Simulation summary

Compound  Space group  System  Functional  Remark  Result  experimental value
Ga2AlAs3 (gallium aluminum arsenide)  C2, monoclinic  -  r²SCAN  -  cell length a 12.68 angstrom; b lattice parameter 5.670 angstrom; c lattice constant 8.017 angstrom  -
Cr-Fe-Rh compound CrFe4Rh  F-43m, cubic  neutral point defect Fe(Rh), 24-atom supercell, elemental reference states  GGA-PBEsol  doubtful  energy of formation 0.62 eV  -
Au4In2Sb (gold indium antimonide)  P21/m, monoclinic  neutral point defect V(Au) (10-fold site), supercell size: 28 atoms  TM  -  density of states within about 0.4 eV of the Fermi energy 0.411 states/eV per atom  -
Y-Ru-Ni-Ga compound Y2RuNi3Ga4  P-4m2, tetragonal  neutral point defect Ru(Y), 30-atom supercell, elemental reference states  GGA-PBEsol  -  energy of formation 3.92 eV  -
Sn2Pb3SSe4 (100) surface  I4/mmm, tetragonal  4.2 Å thick film  optPBE-vdW  -  IP 4.86 eV  -
Cs2CrF6 (cesium chromium fluoride)  Fm-3m, cubic  -  BLYP  -  volume 21.5 Å^3/atom  volume 20.40 Å³/atom (diffraction)
YBa2O3F (100) surface  P4/nmm, tetragonal  4.3 Å thick film  BLYP  -  IP 3.20 eV  -
Fe-Zn-Al compound Fe2ZnAl  P4/mmm, tetragonal  -  PET-OMat-S (machine-learned potential)  -  bulk modulus K 135 GPa  -